{"formula": "NbCo4Pt", "sg": "F-43m", "case": "neutral Pt-on-Co antisite, 24-atom cell", "xc": "r²SCAN+rVV10", "density of states within about 0.4 eV of the Fermi level [states/eV per atom]": 0.946, "spin polarisation near the Fermi level [%]": -57.94, "net spin moment of the cell [μB]": 24.17, "largest spin moment on one atom [μB]": 1.856}
{"formula": "TiRuFeAl", "sg": "F-43m", "case": "Os dopant on a Ru site (OsRu), 1 in 8", "xc": "MS-PBEl", "remark": "doubtful: it includes the strain energy of another functional's geometry", "substitution energy [eV]": 0.2}
{"formula": "RhTe6Cl3", "sg": "R-3c", "xc": "DD-RSH-CAM", "computed widest gap near the Fermi level [eV]": 1.843, "computed gap between filled and empty levels [eV]": 1.843}
{"formula": "gamma′-TiCo3", "case": "Mn dopant on a Ti site (MnTi), 1 in 8", "xc": "DFT (r2SCAN)", "remark": "doubtful", "density of states within about 0.4 eV of the Fermi level [states/eV per atom]": 0.741, "spin polarisation near the Fermi level [%]": -81.00, "net spin moment of the cell [μB]": 29.66, "largest spin moment on one atom [μB]": 3.627}
{"formula": "Ta6Ni7(10-11)", "sg": "R-3m", "case": "8.2 Å film", "xc": "HISS", "remark": "doubtful: it includes the strain energy of another functional's geometry", "surface energy [J/m²]": 3.0}
{"formula": "SrAl4O7", "sg": "C2/c", "xc": "hybrid DFT (HSE06)", "lattice constant a [Å]": 13.08, "lattice constant b [Å]": 9.032, "lattice constant c [Å]": 5.547, "β of the conventional cell [°]": 106.3, "experiment": "a = 13.039, b = 9.011, c = 5.536 Å (crystal structure refinement, on the paper's own axes)"}
{"formula": "Pt3Cu2", "sg": "R-3m", "xc": "DFT (r2SCAN)", "lattice constant a [Å]": 2.723, "lattice constant c [Å]": 32.64, "density [g/cm³]": 16.94, "mean distance to the nearest neighbour [Å]": 2.630, "shortest distance between two atoms [Å]": 2.627}
{"formula": "MoNi2", "case": "film, in (001) orientation,, about 8 Å thick ({0001} on the underlying hexagonal axes), with Cu for the outermost Ni", "xc": "GAM", "density of states within about 0.2 eV of the Fermi level [states/eV per atom]": 0.600}
{"formula": "ordered CsI0.5Br1.5", "sg": "Cm", "xc": "PET-OMAD-S (machine-learned potential)", "remark": "doubtful: the cell and its end members may not have kept one structure", "energy of mixing from CsBr2 and CsI2 in the C2/m structure [meV/atom]": -31.03}
{"formula": "Hf3Si3N8", "sg": "C2", "case": "neutral N monovacancy (VN) (site 3 of 4), 28-atom cell", "xc": "BLYP", "net spin moment of the cell [μB]": 0.999, "largest spin moment on one atom [μB]": 0.353}
{"formula": "La5As4Bi", "sg": "R-3m", "case": "neutral La monovacancy (VLa) (site 1 of 3), 40-atom cell", "xc": "DFT (r2SCAN)", "mean outward shift of the defect site's first shell of neighbours [Å]": 0.106, "largest shift of a host atom [Å]": 0.123}
{"formula": "RuCo2Ni", "sg": "P-6m2", "xc": "PBEsol+DMFT", "largest lasting moment of a d shell in the paramagnet [μB]": 0.672, "largest instantaneous moment of a d shell [μB]": 1.613, "mass enhancement of the quasiparticles": 1.953}